K2 Mg1 S4 Si1 (I-42m, tetragonal)
functional: HSE06
mean electron mass: 0.30 m_e

Al1 Cu2 Ga1 S4 (I-42m, tetragonal)
functional: r²SCAN+D3(BJ)-ATM
volume: 18.2 Å³/atom

K2 Li1 Na1 S1 Se1 (Pmm2, orthorhombic), ε_biax = -1% in the (100) plane
functional: v2-sregTM
calculated band gap: 2.72 eV

Sc1 Ti5 W2 Zn4 (I4/mmm, tetragonal)
functional: r²SCAN+D3(BJ)
volume: 15.9 Å³/atom

Cd4 Mg1 S5 (I-4m2, tetragonal)
functional: r2SCAN
elastic Debye temperature: 235.7 K

Mo2 Ni1 Ru3 (P-6m2, hexagonal)
functional: PBEsol
remark: without LO-TO splitting
top optical phonon: 255 cm-1

Y3CoAl3Sn2 (P-62m)
functional: PBEsol
energy of formation: -0.67 eV/atom

Co1 Mn3 Ni4 (P4/mmm, tetragonal), +0.8% uniaxial strain parallel to [110]
functional: BLYP
remark: not the ground state
density of states within about 0.2 eV of the Fermi level: 1.323 states/eV per atom
spin polarisation near the Fermi level: 11.94 %
largest spin moment on one atom: 1.702 μB

Hf1 Pd2 Ti1 W2 (Imm2, orthorhombic)
functional: rev-vdW-DF2
volume: 16.9 Å³/atom

BaSr2CaS4 (P2/m)
functional: optB88-vdW
volume: 28.0 Å³/atom

F6 Li1 Os1 (P312, trigonal)
functional: BLYP
net moment: 0.38 μB/atom

AuCu I, uniaxial [001] strain of -2.4%, laterally clamped
functional: EAM (force field)
energy relative to the unstrained cell: 3.032 meV/atom
uniaxial stress, positive in tension: -2.778 GPa

MoCdInF6 (P312)
functional: r2SCAN
lowest optical phonon at the zone centre (negative if imaginary): 51.87 cm⁻¹

C2 O6 Sr1 Zn1 (R-3, rhombohedral), ε_biax = +0.75% in the (10-10) plane
functional: r2SCAN
static permittivity: 11.3

Ag1 Ca2 I1 O6 (R3, rhombohedral), uniaxial [1-100] strain of +4.5%, laterally clamped
functional: DD-r²SCANH
calculated band gap: 4.09 eV

GaAl3N4 (P-43m), +1.5% biaxial strain in the (111) plane, other dimensions held
functional: HSE06
calculated smallest direct gap: 4.512 eV
experimental value: Al0.75Ga0.25N (alloy, wurtzite, P63mc): band gap = 5.25 eV (film, 300 K, deep-UV photoluminescence)

Ba2SrTeS2 (Cm)
functional: PBEsol
longitudinal speed of sound in a polycrystal: 3.930 km/s
transverse speed of sound in a polycrystal: 2.239 km/s
elastic Debye temperature: 230.7 K

Cu2 Ni1 P4 Pt1 Sr4 (Imm2, orthorhombic), +2% (001) biaxial strain, out-of-plane dimension fixed
functional: PBEsol
energy relative to the unstrained cell: 8.882 meV/atom
mean in-plane stress, positive in tension: 3.413 GPa

Br6 Cs1 Hg1 Y1 (P312, trigonal), pressurized to 1 GPa
functional: r2SCAN
lattice constant a: 7.330 Å
lattice constant c: 7.301 Å
density: 4.408 g/cm³
mean distance to the nearest neighbour: 2.877 Å

Co5PtNi2 (I4/mmm)
functional: r2SCAN
energy of formation: -0.04 eV/atom

Ga1 La2 Rh1 (Amm2, orthorhombic)
functional: HSE06
calculated band gap: 0.00 eV

As1 Cl3 F1 Rb1 (P1, triclinic), ε_biax = -1.5% in the (001) plane
functional: PBEsol
density: 2.671 g/cm³
mean distance to the nearest neighbour: 2.320 Å

double perovskite Ba2YSbO6 (Fm-3m)
functional: PBEsol
volume: 14.8 Å³/atom

S5 Se3 Ti4 (Pm, monoclinic)
functional: BEEF-vdW
volume: 22.1 Å³/atom

As2 Br1 Ca4 I1 (R-3m, rhombohedral)
functional: SevenNet-0 (machine-learned potential)
volume: 30.3 Å³/atom

Cu2 Pt3 Sr1 (P6/mmm, hexagonal)
functional: PBEsol
remark: doubtful
density of states within about 0.2 eV of the Fermi level: 0.560 states/eV per atom

Ba1 Cu1 Ge2 (R-3m, rhombohedral)
functional: WC
mean Fermi velocity: 6.460 10⁵ m/s

Br1 Cs1 F2 (P63/mmc, hexagonal)
functional: r2SCAN
mean electron mass: 1.26 m_e

tetragonal BaWO4, shear strain of +2.4% between the [110] and [001] directions
functional: r2SCAN
calculated smallest direct gap: 5.286 eV

Ge1 Sn7 (Cm, monoclinic)
functional: PET-MAD-S 1.6 (machine-learned potential)
bulk modulus: 42 GPa

weberite-type La3TaO7 (Cmcm), -1% uniaxial strain along [010]
functional: r2SCAN
lattice constant a: 11.24 Å
lattice constant b: 7.503 Å
lattice constant c: 7.781 Å
density: 7.185 g/cm³
mean distance to the nearest neighbour: 2.156 Å
shortest distance from Ta to its first shell of neighbours: 1.990 Å

ZrNbSi2O7 (C2), on the lattice of ZrVSi2O7
functional: r2SCAN
mean distance to the nearest neighbour: 1.689 Å
mean distance from the Nb site to its 6 nearest neighbours: 2.135 Å